Ba₂GaGeP (P2₁/m, #11) was studied in r2SCAN meta-GGA, where its crystal density equals 4.55 g cm⁻³, its E_compound − E_competing phases equals 34 meV atom⁻¹ and its cohesion energy equals 3.71 eV per atom. TiAs₂ (Pnnm, #58) was studied in DFT (PBEsol), where its bulk modulus equals 119 GPa. CaCu₂O₄ (I4₁/a, #88) was studied in a search for surface states (r2SCAN) (remark: may differ on a face or cut of like energy), where its calculated intrusion of empty surface bands into the bulk gap equals 0.00 eV, its calculated energy by which filled surface states extend into the bandgap equals 0.09 eV and its calculated total in-gap energy width of surface states equals 0.09 eV. A neutral lanthanum-site vacancy in La₃Rh₄Ge₄ (Immm, #71) (La-rich) was studied in r2SCAN meta-GGA, where its ΔEf equals 4.39 eV. pyrochlore La₂Sn₂O₇ was studied in r2SCAN+rVV10, where its bulk modulus equals 177 GPa. When La2Sn2O7 (Fd-3m) is measured, the bulk modulus is 188.9 GPa (powder, ultrasonic resonance). Within r2SCAN, against HSE06's band edges, potassium incorporated on the barium sublattice in tetragonal BaO₂ (I4/mmm, #139) is found to have an EA − EV of 1.39 eV, an ionization energy of the deepest defect level, measured from the nearer band edge of 1.39 eV, a defect-related photoluminescence (PL) peak energy of 1.18 eV and a classical energy barrier to non-radiative capture at the defect of 0.28 eV. Within r2SCAN meta-GGA, L21 Co₂HfGa is found to have an atomic volume of 13.6 A^3/atom. The (1 0 0) facet of Y₂(CN₂)₃ (C2/m, #12) was studied in r2SCAN meta-GGA, where its ionisation energy equals 5.60 eV.